Calculated properties

Crystal	Space group	Case	Functional	Remark	Result	experiment
cubic CuCr$_{2}$O$_{4}$ (cupric chromite)	Fd$\bar{3}$m	-	DFT (LDA)	doubtful: it includes the strain energy of another functional's geometry	ΔE$_{f}$ -1.9 eV/atom	CuCr2O4 (tetragonal, I41/amd): formation enthalpy = -1293.3 kJ/mol, or -1.9149 eV/atom (298 K)
SnSe (stannous selenide)	-	freestanding sheet	DFT-PBE	-	electron affinity χ 3.4 eV	-
2H-tungsten(IV) telluride	-	-	GW (G0W0@PBE)	-	calculated minimum direct band gap 1.316 eV	-
rhombohedral AgNaClBr	R3m	-	HSE06@PBE	-	calculated bandgap 3.6 eV	-
tetragonal rubidium titanium fluoride Rb$_{3}$TiF$_{7}$	P4/mbm	-1.5% [100] uniaxial strain	DFT-PBE	-	average volume per atom 19 A^3/atom	unstrained Rb3TiF7 (P4/mbm): volume = 18.28 Å³/atom (diffraction)
cubic NdGa$_{3}$ intermetallic	Pm$\bar{3}$m	-	PET-OMat-S (machine-learned potential)	-	ΔE$_{f}$ -0.5 eV/atom	-
trigonal Al$_{2}$GaB$_{3}$N$_{6}$	P3m1	[11$\bar{2}$0], [1$\bar{1}$00] shear strain component = +4.5%	DFT-r2SCAN	without LO-TO splitting	ω$_{max}$(Γ) 1234 1/cm	-
trigonal Li$_{2}$CaSiO$_{4}$ (lithium calcium orthosilicate)	P3$_{1}$21	-	DFT-PBEsol	-	electron effective mass 0.62 mₑ	-
rhombohedral magnesium zinc oxide Mg$_{5}$Zn$_{2}$O$_{7}$	R$\bar{3}$m	-1.5% [11$\bar{2}$0] uniaxial strain	optB88-vdW	-	electron effective mass 0.34 mₑ	-
orthorhombic AlB$_{7}$As$_{8}$	Imm2	-	DFT (LDA)	-	hole effective mass (harmonic mean over directions) 0.694 mₑ	-
rhombohedral Mn$_{2}$NiCu intermetallic	R3m	[0001], [11$\bar{2}$0] shear strain component = +2.4%	DFT-PBEsol	-	calculated bandgap 0.0 eV	-
tetragonal LiSbS$_{2}$	I4$_{1}$/amd	-	MACE-MPA-0 (machine-learned potential)	-	average volume per atom 20 A^3/atom	-
trigonal indium gallium telluride InGa$_{3}$Te$_{4}$	P3m1	+2% [1$\bar{1}$00] uniaxial strain	PBE+D3(BJ)	-	average lateral strain -0.516 %	-
tetragonal CO$_{2}$ (carbon dioxide)	P4$_{2}$/mnm	-	DFT-PBE	-	calculated minimum direct band gap 0.786 eV	-
orthorhombic sodium palladium silicide NaPdSi$_{2}$	Cmcm	-	PET-OMat-S (machine-learned potential)	-	K$_{0}$ 64 GPa	-
lead platinum selenide PbPtSe$_{4}$	-	freestanding sheet	DFT-HSE06	-	calculated bandgap 0.5 eV	-